Computed values

Within r²SCAN, Sn2AsBr (Amm2) (at 1.5 GPa) (remark: doubtful) is found to have a density of states within about 0.2 eV of the Fermi level of 0.092 states/eV per atom.

Within PET-MAD-S 1.6 (machine-learned potential), K2HgSiSe4 (I-4) (remark: without LO-TO splitting) is found to have a top optical phonon of 406 cm-1.

TiVW2N2 (C2) was studied in r²SCAN, where its calculated band gap equals 0.00 eV.

Within MACE-MPA-0+D3(BJ) (machine-learned potential), MgCu2SnTe4 (I-4) (-0.5% uniaxial strain along [001]) is found to have an energy relative to the unstrained cell of 0.048 meV/atom and a uniaxial stress, positive in tension of -0.105 GPa.

Within LDA, HfZrTi2N2 (P21) ((010) plane strained biaxially by -3.6%) is found to have a density of states within about 0.4 eV of the Fermi level of 0.576 states/eV per atom.

Within PET-MAD-S 1.6 (machine-learned potential), Al5As4Sb (I-4m2) ((001) plane strained biaxially by +1%) is found to have an energy relative to the unstrained cell of 1.440 meV/atom and a mean in-plane stress, positive in tension of 0.949 GPa.

Within GGA-PBEsol, orthorhombic platinum silicide (uniaxial strain ε = +1.5% along [100]) is found to have a lattice constant a of 5.669 Å, a lattice constant b of 3.586 Å, a lattice constant c of 5.894 Å, a density of 12.37 g/cm³, a mean distance to the nearest neighbour of 2.430 Å and a shortest distance from Si to its first shell of neighbours of 2.430 Å. In the lab, PtSi (Pnma) shows a = 5.61, b = 3.6, c = 5.95 Å (powder, X-ray diffraction, on the paper's own axes). In the lab, unstrained PtSi (MnP type, Pnma) shows a density of 12.4 g/cm³.

GeTa3C3Sn (R3m) was studied in GGA-PBE (remark: doubtful: it includes the strain energy of another functional's geometry), where its energy of formation equals 0.37 eV/atom.

SnGe3SSe3 (Pmm2) (+1.5% uniaxial deformation along [001], cell otherwise fixed) was studied in GGA-PBE, where its calculated band gap equals 0.00 eV.

Ni3Sn2Bi2 (C2/m) ((010) plane strained biaxially by -2%) was studied in r²SCAN, where its volume equals 18.9 Å³/atom.

Within MACE-MPA-0 (machine-learned potential), NbTiS4 (Pmn21) (remark: doubtful: it relaxed to a cell whose proportions differ from the given one's by over 8%) is found to have a lowest optical phonon at the zone centre (negative if imaginary) of 61.48 cm⁻¹.

Within r²SCAN, Ge3SiO8 (P2/m) ((100) plane strained biaxially by +2%) is found to have a longest distance from Si to its first shell of neighbours of 1.838 Å and a strain normal to the (100) plane of -2.012 %.

Within EAM (force field), Fe2CoPd (P4/mmm) ((001) plane strained biaxially by -3%) is found to have an energy relative to the unstrained cell of 3.557 meV/atom and a mean in-plane stress, positive in tension of -1.743 GPa.

ZrHf3O8 (Cmmm) (+3.6% shear strain between [001] and [100]) was studied in GGA-PBE, where its mean electron mass equals 0.86 m_e.

Within r²SCAN, MgZnGe2O4 (Cm) (remark: doubtful) is found to have a mean electron mass of 0.79 m_e.

Within HSE, orthorhombic barium titanate ((010) plane strained biaxially by +1%) is found to have a calculated band gap of 3.63 eV. In experiments on unstrained BaTiO3 (perovskite, P4mm), the band gap is 3.3 eV (approximate).

Cr3Zn9Tl (Fmm2) was studied in GGA-PBE, where its net moment equals 0.19 μB/atom.

K4OI2 (I4/mmm) (+2% biaxial strain in the (100) plane, other dimensions held) was studied in GGA-PBE (remark: doubtful: the differences between the cells may be largely numerical noise or rounding), where its hole mass (harmonic mean over directions) equals 1.756 m_e.

δ2-molybdenum mononitride ((0001) plane strained biaxially by +1%) was studied in PET-OMAD-S (machine-learned potential), where its volume equals 9.9 Å³/atom. Experimentally, unstrained MoN (P63mc) has a volume of 10.01 Å³/atom (diffraction).

Within GGA-PBE, Zn2SeTe (P3m1) is found to have a bulk modulus of 49 GPa.

Within revPBE, HgZnGa4S8 (C2) (P = 1.5 GPa) is found to have a mean electron mass of 0.22 m_e.

An atomically thin sheet of diphosphorus triselenide (uniaxial strain of -1% in the sheet plane, transverse to the shortest primitive vector) was studied in HSEsol, where its electron affinity equals 3.35 eV.

HfNb3CN3 (Amm2) was studied in PET-OMat-S (machine-learned potential), where its volume equals 11.4 Å³/atom.

Within GGA-PBE, MnFePd (Cm) (same cell size and shape as MnFeNi) is found to have a density of states within about 0.4 eV of the Fermi level of 1.073 states/eV per atom and a largest spin moment on one atom of 1.533 μB.